{"compound": "fcc Al", "lab value": "shear modulus 26.5 GPa (isotropic-solid value), Young's modulus 71 GPa (350 K)", "method": "DFT-r2SCAN", "shear modulus G [GPa]": 42, "tensile modulus [GPa]": 110}
{"compound": "Pb2Hf7O16", "space_group": "R-3", "method": "DFT-r2SCAN", "shear modulus G [GPa]": 85, "tensile modulus [GPa]": 223}
{"compound": "ordered Ga0.5Al0.5F3", "space_group": "R32, No. 155", "method": "DFT-r2SCAN", "shear modulus G [GPa]": 59, "tensile modulus [GPa]": 124}
{"compound": "c-BN", "lab value": "shear modulus 410 GPa (zincblende, ceramic, resonance ultrasound spectroscopy with micromechanics correction), Young's modulus 900 GPa (cubic, polycrystal, 298 K, binderless sintered, grain size 2-12 um)", "method": "DFT-r2SCAN", "shear modulus G [GPa]": 403, "tensile modulus [GPa]": 901}
{"compound": "In7SnO12", "space_group": "Pa-3, No. 205", "method": "DFT-r2SCAN", "shear modulus G [GPa]": 61, "tensile modulus [GPa]": 163}
{"compound": "LiAg2AuSi2P4", "space_group": "C2, No. 5", "method": "DFT-r2SCAN", "shear modulus G [GPa]": 40, "tensile modulus [GPa]": 104}
{"compound": "NiTe2", "space_group": "Pnma, No. 62", "method": "DFT-r2SCAN", "shear modulus G [GPa]": 33, "tensile modulus [GPa]": 84}
{"compound": "ErCoB2", "space_group": "Pnma, No. 62", "method": "DFT-r2SCAN", "shear modulus G [GPa]": 118, "tensile modulus [GPa]": 284}
{"compound": "B1 ScAs", "method": "DFT-r2SCAN", "shear modulus G [GPa]": 61, "tensile modulus [GPa]": 150}
{"compound": "FePd", "space_group": "P4/mmm, No. 123", "method": "DFT-r2SCAN", "shear modulus G [GPa]": 50, "tensile modulus [GPa]": 136}
{"compound": "Mg4Pd3CuGeSb3", "space_group": "R3m", "method": "r²SCAN+rVV10", "shear modulus G [GPa]": 36, "tensile modulus [GPa]": 95}
{"compound": "LiMnF3", "space_group": "Pc, No. 7", "method": "r²SCAN+U", "shear modulus G [GPa]": 25, "tensile modulus [GPa]": 66}
{"compound": "Hf4Ta5C6", "space_group": "Cm, No. 8", "method": "DFT-r2SCAN", "shear modulus G [GPa]": 172, "tensile modulus [GPa]": 417}
{"compound": "MnGe2O6", "space_group": "Pnnm, No. 58", "method": "DFT-r2SCAN", "shear modulus G [GPa]": 142, "tensile modulus [GPa]": 359}
{"compound": "Sr7Mn4O13", "space_group": "P21/c", "method": "r²SCAN+U", "shear modulus G [GPa]": 54, "tensile modulus [GPa]": 135}
{"compound": "Sr18NiTi6Ge2O36", "space_group": "Fmmm, No. 69", "method": "DFT-r2SCAN", "shear modulus G [GPa]": 81, "tensile modulus [GPa]": 203}
{"compound": "LiTi2N3", "space_group": "Immm, No. 71", "method": "DFT-r2SCAN", "shear modulus G [GPa]": 151.9, "tensile modulus [GPa]": 370}
{"compound": "LaBO3", "space_group": "Cc, No. 9", "method": "DFT-r2SCAN", "shear modulus G [GPa]": 40, "tensile modulus [GPa]": 103}
{"compound": "NdZn4Ge", "space_group": "P-6m2", "method": "DFT-r2SCAN", "shear modulus G [GPa]": 31.6, "tensile modulus [GPa]": 83.8}
{"compound": "ordered GaSb0.5P0.5", "space_group": "I-42d, No. 122", "method": "DFT-r2SCAN", "shear modulus G [GPa]": 45, "tensile modulus [GPa]": 110}
{"compound": "Cs2Cu3SnF12", "space_group": "P21/c", "method": "DFT-r2SCAN", "shear modulus G [GPa]": 19, "tensile modulus [GPa]": 47}
{"compound": "CaDyLuTa2WN6", "space_group": "C2221, No. 20", "method": "DFT-r2SCAN", "shear modulus G [GPa]": 183, "tensile modulus [GPa]": 445}
{"compound": "HfOS", "space_group": "Pnma, No. 62", "method": "r²SCAN+rVV10", "shear modulus G [GPa]": 61, "tensile modulus [GPa]": 156}
{"compound": "HfWRe2N6", "space_group": "Amm2, No. 38", "method": "DFT-r2SCAN", "shear modulus G [GPa]": 136, "tensile modulus [GPa]": 347}
{"compound": "PbYBi3Si3O13", "space_group": "P63, No. 173", "method": "DFT-r2SCAN", "shear modulus G [GPa]": 49, "tensile modulus [GPa]": 122}
{"compound": "W6RuPt", "space_group": "Pm-3", "method": "DFT-r2SCAN", "shear modulus G [GPa]": 120, "tensile modulus [GPa]": 319}
{"compound": "MnP-type IrSi", "space_group": "Pnma, No. 62", "method": "DFT-r2SCAN", "shear modulus G [GPa]": 95, "tensile modulus [GPa]": 251}
{"compound": "K2Cu3Se3", "space_group": "Cmc21, No. 36", "method": "r²SCAN+rVV10", "shear modulus G [GPa]": 15, "tensile modulus [GPa]": 39}
{"compound": "Cu3Se2S2", "space_group": "I213, No. 199", "method": "DFT-r2SCAN", "shear modulus G [GPa]": 19, "tensile modulus [GPa]": 52}
{"compound": "ordered Cd0.5Zn0.5GeAs2", "space_group": "I-4, No. 82", "method": "DFT-r2SCAN", "shear modulus G [GPa]": 37, "tensile modulus [GPa]": 93}
{"compound": "LiLu2Mg2AsS4", "space_group": "C2/m, No. 12", "method": "DFT-r2SCAN", "shear modulus G [GPa]": 44, "tensile modulus [GPa]": 110}
{"compound": "IrGe4", "space_group": "P3121", "method": "DFT-r2SCAN", "shear modulus G [GPa]": 69, "tensile modulus [GPa]": 174}